First-principles data

mBJ predicts that Ruddlesden–Popper Sr3Ti2O7 [I4/mmm] (on the r2SCAN structure) has a computed smallest direct band-gap energy Eg,dir of 3.06 eV.
In the lab, KBiSe2 (alloy, Fm-3m) shows a band gap of 0.84 eV (diffuse reflectance). AM05 predicts that α-NaFeO2-type KBiSe₂ has a computed smallest direct band-gap energy Eg,dir of 1.49 eV.